Calculations on AlBa₃O₅ [P4/mbm] with r²SCAN0 yield a largest atomic moment of 0.43 μB and a magnetisation of 0.08 T. With DFT (r2SCAN), we obtain for OsMo₁₁Si₂₄ [P1] a volume of 13.3 Å³/atom. With DD-RSH-CAM, we obtain for TiMg₆O₈ [Fm-3m] a calculated excess of the least direct gap over the band gap by DD-RSH-CAM of 0.01 eV. With DFT (r2SCAN), we obtain for the (001) facet of Ta₄GeB [P4/nbm] (remark: on (001), nearest to Ta) a barrier to splitting adsorbed H2O in r2SCAN of 0.06 eV and a transition-state energy for splitting H2O in r2SCAN of -0.673 eV. With r²SCANh, we obtain for pyrochlore Sn₂La₂O₇ a formation energy of -2.83 eV/atom. Experimentally, Sn2La2O7 (Fd-3m) has a formation enthalpy of -3091 kJ/mol (drop solution calorimetry with the oxides' enthalpies). With r²SCAN+U, we obtain for Al₃CoO₆ [R3] a shear modulus of 165 GPa and a Young's modulus of 408 GPa. With DFT (r2SCAN), we obtain for AgSbS [Pnma] a calculated band gap of 0.35 eV. Calculations on Mg₂BaSb₂ [P-3m1] with r²SCAN+rVV10 yield a density of 4.44 g/cm³, an energy above competing phases of -94 meV/atom and a cohesive energy of 3.25 eV/atom. As measured, it has a density of 4.47 g/cm³ (Al2CaSi2 type, X-ray density). With DFT (r2SCAN), we obtain for the (111) facet of Au₃Cr [Pm-3m] an adsorption energy of H by r2SCAN of -0.03 eV, an adsorption energy of N by r2SCAN of 1.15 eV and an adsorption energy of H less that of N by r2SCAN of -1.18 eV. Calculations on Ag2Ga2SeS3 [C2] with DD-r²SCANH with spin-orbit coupling yield a calculated band gap of 2.38 eV. Calculations on Al₂Se₃ [R-3m] with r²SCAN+D4 yield a density of 4.47 g/cm³ and an energy above competing phases of 83 meV/atom. In the lab, Al2Se3 (wurtzite, P63mc) shows a density of 3.9 g/cm³. Calculations on MoLuO₄ [P-1] with DFT (r2SCAN) yield a bulk modulus of 104 GPa.